Calculated properties

[DFT-PBEsol] rhombohedral NaLuBi₂O₆ (R3, no. 146) (remark: without LO-TO splitting): highest optical phonon frequency at Γ = 527 cm^-1
[MACE-MPA-0 (machine-learned potential)] tetragonal La₆InAgZn₄ (I4/mmm, no. 139), same cell size and shape as Y₆InAgZn₄ (remark: without LO-TO splitting): highest optical phonon frequency at Γ = 152 cm^-1
[DFT-r2SCAN] hexagonal Ba₂Zn₂SiPb (P6̄m2, no. 187) (remark: without LO-TO splitting): highest optical phonon frequency at Γ = 214 cm^-1
[DFT-PBEsol] ZrMo2O8 (Pmn21), +2% uniaxial strain along [001] (remark: without LO-TO splitting): highest optical phonon frequency at Γ = 996 cm^-1
[rVV10] trigonal ordered WSe₁.₅Te₀.₅ (P3m1, no. 156), +3% equibiaxial strain in (0001) (remark: without LO-TO splitting): highest optical phonon frequency at Γ = 272 cm^-1
[DFT-HSE06] hexagonal BaAuIn (P6̄m2, no. 187) (remark: without LO-TO splitting): highest optical phonon frequency at Γ = 123 cm^-1
[DFT-r2SCAN] cubic Ni₄N (Pm3̄m, no. 221), -0.8% equibiaxial strain in (001) (remark: without LO-TO splitting): highest optical phonon frequency at Γ = 621 cm^-1
[DFT-PBEsol] chalcopyrite CuInTe₂, -1% equibiaxial strain in (110) (remark: without LO-TO splitting): highest optical phonon frequency at Γ = 185 cm^-1
[DFT-PBEsol] tetragonal Cu₂ScAlSe₄ (I4̄2m, no. 121), (001) in-plane biaxial strain of +1.5%, no out-of-plane cell relaxation (remark: without LO-TO splitting): highest optical phonon frequency at Γ = 332 cm^-1
[DFT-r2SCAN] trigonal Ga₃AlN₃As (P3m1, no. 156) (remark: without LO-TO splitting): highest optical phonon frequency at Γ = 725 cm^-1
[DFT-r2SCAN] tetragonal Mg₂SiO₄ (I4̄2d, no. 122) (remark: without LO-TO splitting): highest optical phonon frequency at Γ = 946 cm^-1 [observed: Mg2SiO4 (spinel, Fd-3m): highest zone-centre phonon 837 cm⁻¹ (powder, micro-Raman)]
[DFT-HSE06] tetragonal Sr₂CaAl (P4mm, no. 99) (remark: without LO-TO splitting): highest optical phonon frequency at Γ = 197 cm^-1
[SevenNet-l3i5 (machine-learned potential)] tetragonal LuNiSiN (P4/nmm, no. 129) (remark: without LO-TO splitting): highest optical phonon frequency at Γ = 692 cm^-1
[vdW-DF-cx] tetragonal zircon BiVO4 (I41/amd), +2.25% biaxial strain in the (001) plane (remark: without LO-TO splitting): highest optical phonon frequency at Γ = 838 cm^-1 [observed: unstrained BiVO4 (I41/amd): highest zone-centre phonon 858 cm⁻¹ (Raman)]
[DFT-PBEsol] hexagonal KLaBaF₆ (P6̄, no. 174), same cell size and shape as KLaPbF₆ (remark: without LO-TO splitting): highest optical phonon frequency at Γ = 408 cm^-1
[PET-OMAD-S (machine-learned potential)] α-SrSiO₃, -1.6% equibiaxial strain in (100) (remark: without LO-TO splitting): highest optical phonon frequency at Γ = 1124 cm^-1